r²SCAN predicts that BiMo2O7 (P2/c) has a theoretical minimum direct band gap of 0.15 eV. r²SCAN predicts that Ir2Si (Pnma) has a shear modulus of elasticity of 118 GPa and a tensile modulus of 314 GPa. r2SCAN+U predicts that MnGaSbO6 (P42nm) has a formation energy per atom of -1.9 eV/atom. r²SCAN gives Ni3GaSi5 (Imm2) a cell volume per atom of 13 Å^3/atom. r2SCAN+rVV10 predicts that KThPa2O3N3 (C2/m) has a shear modulus of elasticity of 42 GPa and a tensile modulus of 109 GPa. r²SCAN gives Li2Si2O5 (LS2) (Pbcm) a cell volume per atom of 12 Å^3/atom. Measurements on Li2Si2O5 (Ccc2) find a volume of 11.23 Å³/atom (293 K, diffraction). PBEsol predicts that Mg5Rh6As6 (Im-3m) has a cell volume per atom of 16 Å^3/atom. PBEsol predicts that TaNb4S4 (I4/m) has a shear modulus of elasticity of 72 GPa and a tensile modulus of 187 GPa. r²SCAN gives TlScO2 (R-3m) a density ρ of 8.01 g/cm3, a decomposition energy ΔEd (compound minus competing phases) of 106 meV atom⁻¹ and a cohesive energy of 5.50 eV/atom. PBEsol gives Y5Sn4 (Pnma) a formation energy per atom of -0.8 eV/atom. r2SCANh predicts that marcasite lithium superoxide (Pnnm) has a max. atomic moment of 0.29 Bohr magnetons, a μ_0M_s of 0.00 T and an energy change from FM to the most stable non-FM ordering of -36 meV per magnetic atom. r²SCAN predicts that Zr7Ge2C6 (P63/mmc) has a formation energy per atom of -0.9 eV/atom. r²SCAN gives Na3Nb3MoO12 (R-3) a cell volume per atom of 14 Å^3/atom. r²SCAN gives a (11-21)-oriented surface of YCu2Al3 (P6/mmm) a WF of 4.2 eV. r²SCAN gives In2Ge2O7 (Fd-3m) a formation energy per atom of -1.8 eV/atom. r2SCAN+rVV10 predicts that Mg3HgSe4 (P-43m) has a cell volume per atom of 27 Å^3/atom. r2SCAN+rVV10 predicts that Ra2PdHO2 (Immm) has a compression modulus of 81 GPa. HSE06 gives Cs2Ba2SrO4 (C2/m) a theoretical minimum direct band gap of 2.58 eV and a theoretical band gap with SOC of 2.47 eV. r²SCAN gives SrCaAlTaO6 (I-4) a theoretical band gap of 4.4 eV. r²SCAN predicts that Sc8ThGe2S8 (Cmcm) has a shear modulus of elasticity of 58 GPa and a tensile modulus of 143 GPa. r2SCAN+U predicts that CuTiO3 (copper(II) titanate) (Imm2) has a total magnetic moment per atom of 0.0 μB per atom. optB88-vdW predicts that InTh5Te4 (Pmma) has a cell volume per atom of 29 Å^3/atom. r²SCAN predicts that the (130) surface of La4Pt9Ga24 (C2/m) has a specific surface energy of 1.2 J/m2. r²SCAN gives the C interstitial in YCo3B2 (P6/mmm) a binding energy of a single interstitial C atom of -1.45 eV, a volume change on inserting one C atom of 5.5 Å³ and a Δμ_tot of the cell upon incorporation of a single C atom of 0.42 Bohr magnetons.